Computed values

With DFT-PBE, we obtain for TiTaSi₂ [R3̄m] ((0001)-plane biaxial strain: +2%) a density of states within about 0.2 eV of the Fermi energy of 0.611 states/eV per atom, an average band velocity magnitude at EF of 4.065 10⁵ m/s, a strain energy of 3.530 meV/atom and an average in-plane stress (σxx + σyy)/2 (tensile > 0) of 1.565 GPa.
With PBE+D3(BJ), we obtain for SnCl4 [P2/c] (remark: doubtful) a harmonic average of the effective mass of holes over crystal directions of 1.998 m₀.
Calculations on K2CaC2O6 [R-3m] (+3% biaxial strain in the (0001) plane) with PBEsol+D3 yield an electron effective mass of 0.98 m₀.
Experimentally, unstrained LuGe2 (ZrSi2 type, Cmcm) has a band gap of 0 eV (a metal, no gap). With rev-vdW-DF2, we obtain for LuGe₂ [Cmmm] ((100)-plane biaxial strain: -1%) (remark: doubtful: the cell isn't fully relaxed) a calculated band-gap energy of 0.00 eV.
With DFT-PBE, we obtain for TiSi3O8 [C222] a crystallographic density Dx of 3.769 g/cm³, an average nearest-neighbour interatomic distance of 1.804 angstrom, an a-axis length of 5.083 angstrom, a b-axis lattice constant of 8.857 angstrom, a unit cell dimension c of 5.091 angstrom and an average nearest-neighbor distance at the 6-coordinate Si site of 1.808 angstrom.
When CaF2 (Fm-3m) is measured, the smallest direct gap is 12.1 eV (far-UV reflectance). With PBE0@PBE, we obtain for cotunnite-type calcium fluoride a calculated minimum direct band gap of 10.43 eV.
With PBE+D3(BJ), we obtain for ordered GaTe₀.₅Se₀.₅ [P6̄m2] (+1% strain applied along the [112̄0] axis) a unit cell dimension c of 16.23 angstrom, a crystallographic density Dx of 5.246 g/cm³, an average nearest-neighbour interatomic distance of 2.512 angstrom, a minimum first-shell distance around Se of 2.523 angstrom, a largest Se–ligand distance in the first coordination shell of 2.533 angstrom and a mean transverse normal strain of -0.216 %.
Calculations on cubic lithium bismuthide [Fm3̄m] with DFT-PBEsol yield a Voigt–Reuss–Hill shear modulus of 23.46 GPa, a Young's modulus (Voigt–Reuss–Hill average) of 55.85 GPa, a single-crystal elastic constant C11 of 41.89 GPa, a single-crystal elastic constant C12 of 24.13 GPa and a single-crystal elastic constant C44 of 43.90 GPa.
Calculations on Hf₃Zr₃WN₇ [I4mm] with PET-OMAD-S (machine-learned potential) yield an E_f of -1.66 eV/atom.
Calculations on WIr3O8 [Cmmm] with DFT-PBE yield an E_f of -1.09 eV/atom.
With DFT-PBEsol, we obtain for InGa₅N₆ [Cm] ((001)-plane biaxial strain: -1.5%) an a-axis length of 11.78 angstrom, a b-axis lattice constant of 3.184 angstrom, a unit cell dimension c of 7.805 angstrom, a crystallographic density Dx of 6.433 g/cm³, an average nearest-neighbour interatomic distance of 1.947 angstrom and a minimum first-shell distance around N of 1.905 angstrom.
Experimentally, SbBr3 (phase not stated) has a density of 4.3 g/cm³ (298 K). Calculations on SbBr3 [C2/m] with PBE+D3(BJ) yield a crystallographic density Dx of 4.410 g/cm³, an average nearest-neighbour interatomic distance of 2.826 angstrom, an a-axis length of 6.991 angstrom, a b-axis lattice constant of 12.12 angstrom, a unit cell dimension c of 6.824 angstrom and a conventional unit cell angle β of 109.7 °.